Mg₃HfTiMnN₆ (C2); PBEsol+DMFT; maximum long-time d-shell magnetic moment in the paramagnetic phase 3.013 μ_B; max. d-shell μ_inst 3.253 μ_B
In₂Ga₂N₃As (Cm); PET-OMat-S (machine-learned potential); formation enthalpy -0.02 eV/atom
PbBi₂O₆ (P-31m); r2SCAN-L; mean atomic volume 16.2 Å^3/atom
MgBeZnTe₃ (P3m1), (11-20) face, 6.4 Å film; HSE06 hybrid DFT; theoretical E_g^dir 2.686 eV
Al2Si2P3Br3 (P31m); HSE06+D3; theoretical E_g^dir 3.213 eV
AuTlS₂ (P4/mbm), (100) face, 3.7 Å film; vdW-DF3-opt2; theoretical E_g^dir 0.693 eV
Cs₂Sr₂AsSb (P4mm), neutral Sr interstitial (Srᵢ), 24-atom cell; r2SCAN meta-GGA; greatest distance moved by any host atom 2.412 Å
MnPd₉Au₂ (P4/mmm), Ni dopant on an Au site (NiAu), 1 in 8; DFT (PBEsol); density of states N(E) averaged over approximately E_F ± 0.4 eV 1.195 states/eV per atom; spin polarization around the Fermi energy 0.03 %; total spin magnetic moment of the cell 22.27 μ_B; maximum spin magnetic moment on a single atom 3.928 μ_B
La₆SbBi₅ (C2/m), (010) face, 20.8 Å film; HSE12s; work function φ 3.65 eV
Ba₂LaAg₅S₆ (C2/m); r2SCAN meta-GGA; lattice parameter along the a axis 14.02 Å; unit-cell edge length b 4.263 Å; c lattice constant 11.25 Å [observed: a = 13.909, b = 4.229, c = 11.213 Å (single crystal, 115 K, single-crystal X-ray diffraction, on the paper's own axes)]
Ga₂BAs₂Sb (Cm), C dopant on a B site (CB), 1 in 5; MACE-MPA-0 (machine-learned potential); energy of substitution 2.05 eV
WSnS₂Se₂ (Cm), 2D sheet, 2 layers; HSE06 hybrid DFT; density of states N(E) averaged over approximately E_F ± 0.2 eV 0.245 states/eV per atom
V₂WFe (Fm-3m), (110) face, 6.2 Å film; r2SCAN meta-GGA (remark: doubtful); density of states N(E) averaged over approximately E_F ± 0.2 eV 0.759 states/eV per atom; spin polarization around the Fermi energy -22.01 %; maximum spin magnetic moment on a single atom 2.737 μ_B
Cs2PdH2 (Pnnm); DFT (PBEsol); mean atomic volume 30.8 Å^3/atom
Nb6WPd (I4/mmm), (100) surface, 6.9 Å film; HSE12 (remark: doubtful: it includes the strain energy of another functional's geometry); surface energy σ 2.63 J m⁻²
Y₂Sc₃GaN₆ (C2/m), neutral Sc-site vacancy (VSc) (site 2 of 2), 36-atom cell; r2SCAN meta-GGA; average outward relaxation of the first-neighbor shell around the defect 0.192 Å; greatest distance moved by any host atom 0.429 Å
SrAg2Te2 (P-3m1), (10-11) surface, 3.5 Å film; r2SCAN+SOC (remark: doubtful: it includes the strain energy of another functional's geometry); surface energy σ 0.30 J m⁻²
SrMgRh₂Ge₂ (P4mm), Sn dopant on a Ge site (SnGe) (site 1 of 2), 1 in 8; vdW-DF3-opt2 (remark: doubtful: it includes the strain energy of another functional's geometry); energy of substitution 0.33 eV
CuHgSI (Pna2₁), (010) face, 4.2 Å film; PET-OMat-S (machine-learned potential); surface energy σ 0.14 J m⁻²
MgSc₂In (P4/mmm), Zn dopant on an In site (ZnIn), 1 in 8; r2SCAN meta-GGA; lattice parameter along the a axis 4.591 Å; c lattice constant 4.216 Å; avg. dopant–NN distance (12 neighbors) 3.115 Å; atomic volume change ΔΩ/Ω_0 -1.031 %
CaSiN2 (I-42d), (110) surface, 9.2 Å film; HSE06 hybrid DFT; theoretical E_g^dir 3.874 eV [observed: bulk CaSiN2 (orthorhombic, Pbca): optical gap 4.16 eV (approximate value, diffuse reflection spectrum)]
NaRhSe₂ (R-3m); DSH; theoretical band gap 1.72 eV
Zr₃O (P6₃22), Cl dopant on an O site (ClO), 1 in 6; r2SCAN meta-GGA; density of states N(E) averaged over approximately E_F ± 0.4 eV 0.642 states/eV per atom
Pb2MgGeSe4 (Pmm2); HSE06 hybrid DFT; theoretical band gap 0.69 eV